{"compound": "monoclinic Cu2Al2SbPCl2", "space_group": "C2, monoclinic", "system": "+1.6% (100) biaxial strain", "method": "HSE06", "calculated minimum direct energy gap [eV]": 2.340}
{"compound": "cubic sodium platinum hydride (Na2PtH6)", "space_group": "Fm-3m, cubic", "system": "+1% (001) biaxial strain", "method": "rVV10", "calculated minimum direct energy gap [eV]": 4.168}
{"compound": "orthorhombic hafnium zirconium oxide (HfZr2O6)", "space_group": "Immm, orthorhombic", "method": "MS2", "calculated minimum direct energy gap [eV]": 3.929}
{"compound": "trigonal gallium aluminum phosphide (GaAl2P3)", "space_group": "P3m1, trigonal", "system": "-1.5% (11-20) biaxial strain", "method": "HSE06@PBE", "calculated minimum direct energy gap [eV]": 2.888}
{"compound": "orthorhombic ordered Sn0.5Ge0.5N", "space_group": "Ima2, orthorhombic", "system": "(010) plane strained biaxially by +3%, remaining dimensions unchanged", "method": "PBE0@PBE", "calculated minimum direct energy gap [eV]": 2.972}
{"compound": "m-zirconium(IV) oxide", "system": "-1.5% (001) biaxial strain", "measured": "unstrained ZrO2 (monoclinic, P21/c): smallest direct gap = 5.3 eV (electron energy loss spectroscopy)", "method": "r2SCAN", "calculated minimum direct energy gap [eV]": 4.257}
{"compound": "tetragonal ordered In0.25Al0.75Sb", "space_group": "P-4m2, tetragonal", "method": "PBE", "calculated minimum direct energy gap [eV]": 1.122}
{"compound": "B2PN", "system": "2D form", "method": "PBEsol", "calculated minimum direct energy gap [eV]": 1.707}
{"compound": "trigonal tin bismuth telluride (SnBi4Te7)", "space_group": "P-3m1, trigonal", "system": "-1.5% (0001) biaxial strain", "method": "rev-vdW-DF2", "calculated minimum direct energy gap [eV]": 0.385}
{"compound": "ordered Bi2Te1.5Se1.5", "system": "2D form", "method": "WC", "calculated minimum direct energy gap [eV]": 1.190}
{"compound": "AlGa3O6", "space_group": "R3", "system": "-1% biaxial strain in the (0001) plane", "measured": "Al0.5Ga1.5O3 (alloy, monoclinic beta, C2/m): band gap = 5.15 eV (film, XPS energy loss onset)", "method": "PBE", "calculated minimum direct energy gap [eV]": 3.339}
{"compound": "trigonal ordered In0.5Sc0.5N", "space_group": "P3m1, trigonal", "system": "at the lattice parameters of InAlN2", "method": "GW (G0W0@PBE)", "calculated minimum direct energy gap [eV]": 2.840}